Simulation summary

r2SCAN+rVV10 gives the (0001) surface plane of 1T-FeCl₂ (P3̄m1) an ionization potential (IP) of 5.62 eV. r2SCAN+rVV10 predicts that the (10-11) surface of TbAg3Te3 (R-3) has a surface energy γ of 0.50 J m-2. r²SCAN gives Sr4Al6WO16 (I-43m) a theoretical density of 3.65 g/cc, a decomposition energy (negative if stable) of 22 meV per atom and an atomization energy per atom of 6.25 eV atom⁻¹. r2SCAN's bands fitted to HSE06's (with spin-orbit coupling) gives rhombohedral Bi₂SnTe₄ (R3̄m) (temperature: 600, bands: hse06, doping: 20) an E_g used (HSE06+SOC, < 0 for band overlap) of 0.00 eV. r²SCAN gives triclinic AgNiF₆ (P1̄) a theoretical density of 4.81 g/cc, a decomposition energy (negative if stable) of -19 meV per atom and an atomization energy per atom of 3.18 eV atom⁻¹. GGA-PBEsol gives orthorhombic AgSn₂Se₃ (Immm) a ρ_ph(300 K) along the highest-conductivity axis, with SOC of 35.58 μΩ·cm, a maximum-to-minimum directional resistivity ratio including the spin-orbit interaction of 1.46, a phonon-limited resistivity at 77 K from the Ziman formula, including spin-orbit coupling of 9.13 μΩ·cm, a phonon-limited TCR at 300 K with SOC of 0.345 % per K, a Drude relaxation time at 300 K with spin-orbit coupling of 6.7 fs and a Drude plasma frequency ω_p from PBEsol with SOC of 4.05 eV. r²SCAN predicts that the (010) surface plane of monoclinic PbZrO₄ (P2/c) has an ionization potential (IP) of 7.24 eV. r²SCAN predicts that tetragonal MnPt₂ (I4₁/amd) has a calculated band gap E_g of 0.00 eV. r2SCAN+rVV10 gives monoclinic Au₃TiTe₄ (P2/m) (remark: the magnetic order is undecided) a maximum local magnetic moment of 0.58 Bohr magnetons, a μ_0M of 0.04 T, a spin polarization ratio at the Fermi energy (absolute value) of 29 % and a lowest energy among non-FM spin configurations, referenced to FM of 2 meV per magnetic atom. HSE gives mullite-type Bi₂Ga₄O₉ a calculated smallest direct band-gap energy E_g,dir of 4.39 eV, a theoretical density of 7.10 g/cc and a decomposition energy (negative if stable) of -22 meV per atom. When it is measured, the band gap is 2.75 eV (powder). r2SCAN+rVV10 predicts that the (110) surface plane of zincblende AlAs (F4̄3m) has an ionization potential (IP) of 5.63 eV. In experiments on AlAs (F-43m), the ionisation energy is 6 eV. r2SCAN+U predicts that LiVSiO4 (Pnma) has a shear modulus μ of 78 GPa and a modulus of elasticity in tension of 197 GPa. GGA-PBEsol gives tetragonal Sc₂Mo (P4/nmm) a ΔH_f of 0.02 eV atom⁻¹. r2SCAN, with independent particles predicts that orthorhombic Na₂CrO₄ (Cmcm) (gap: own, wavelength: 203, period: 106, width: 32, height: 158) has a refractive index n of the film at 203 nm of 1.82 and a film k at 203 nm of 0.39. HSE predicts that triclinic GeSiTe₃ (P1̄) has a calculated band gap E_g of 1.58 eV. r²SCAN gives CaNi2Al (Pmma) a mean linear thermal expansion coefficient at 300 K within the full quasi-harmonic approximation (r2SCAN) of 14.6 ppm/K and an absolute ratio of negative- to positive-Grüneisen mode contributions to thermal expansion at 300 K, calculated with r²SCAN of 0.00 %. r2SCAN+rVV10 predicts that triclinic TlPbCuAs₂S₅ (P1̄) has a calculated band gap E_g of 1.37 eV. r²SCAN predicts that the (0001) surface plane of PbSb2O6-type CaSb₂O₆ (P3̄1m) (remark: may be polar) has a surface energy γ of 2.23 J m-2. r2SCAN with the gap of HSE06, with independent particles predicts that tetragonal Ga₂GeSe (I4̄2d) (gap: own, wavelength: 2000, height: 310) has a n_max at 2000 nm of 3.49. r2SCANh predicts that rocksalt SrO has a calculated smallest direct band-gap energy E_g,dir of 4.69 eV, a bandgap calculated with spin–orbit coupling (SOC) of 4.59 eV, a theoretical density of 5.03 g/cc and a decomposition energy (negative if stable) of -834 meV per atom. Experiment gives it a smallest direct gap of 5.79 eV (NaCl structure, 2 K, at X), a band gap of 5.8 eV and a density of 5.009 g/cm³ (298 K). r2SCAN+rVV10 predicts that orthorhombic SrReN₃ (Pbcm) has a theoretical density of 6.81 g/cc, a decomposition energy (negative if stable) of 54 meV per atom and an atomization energy per atom of 5.55 eV atom⁻¹. HSE06+D3 gives orthorhombic Si₂Te (Cmcm) (temperature: 300) (remark: without scattering by electrons) a lattice thermal conductivity (LTC) along the highest-LTC direction, HSE06-BTE, 300 K of 23.45 W/(m K), a direction-averaged LTC in the isotopically pure limit at 300 K (phonon BTE at the HSE06 level) of 12.97 W/(m K), a lattice thermal conductivity along the a axis at 300 K from the Boltzmann transport equation with HSE06 of 23.45 W/(m K), a lattice contribution to the thermal conductivity along b at 300 K (Boltzmann transport, HSE06 hybrid functional) of 1.20 W/(m K) and a κ_L along c at 300 K (HSE06, phonon BTE) of 11.87 W/(m K). r²SCAN gives PbLa3O2 (I4/mmm) a bandwidth of hyperbolic dispersion of 0.00 eV, a chroma C* of 8, a color coordinate L* of 72.3, a CIELAB a* of 0.00, a b* (yellowness/blueness) of -8 and a minimum ħω_p over polarizations of 1.97 eV. r2SCAN+rVV10 gives the (013) surface of MoPt2 (Immm) a surface energy γ of 2.83 J m-2. r2SCAN+DMFT at 600 K with a fixed double counting gives CoOs3 (Pm-3m) (remark: with mostly assumed scattering) a paramagnetic DMFT electronic thermal conductivity at 600 K of 138.7 W/(m K). r²SCAN predicts that the (310) surface plane of orthorhombic Pb₃O₂Se (Cmcm) has a surface energy γ of 0.14 J m-2. r2SCANh gives hexagonal YGaO₃ (P6₃cm) a static dielectric constant κ of 12.0. r²SCAN predicts that the (011̄8) surface plane of Ti₅Si₂C₃ MAX phase has a workfunction of 3.44 eV. Ziman's formula (on r2SCAN's electron-phonon coupling, with PBEsol's spin-orbit correction) gives tetragonal Sr₂LuPt₇P₃ (I4̄m2) a phonon-limited temperature coefficient of resistivity α (300 K) of 0.365 % per K. r²SCAN gives the (101̄1) surface plane of rhombohedral Ag₃Mo₃O₉(AsO₄) (R3̄m) a surface energy γ of 0.11 J m-2. r²SCAN gives cubic Y₄MgCu (F4̄3m) a maximum local magnetic moment of 0.05 Bohr magnetons, a μ_0M of 0.03 T and a spin polarization ratio at the Fermi energy (absolute value) of 14 %. r2SCAN+rVV10 predicts that the (011) surface of BiRhO3 (Pnma) has a surface energy γ of 1.16 J m-2.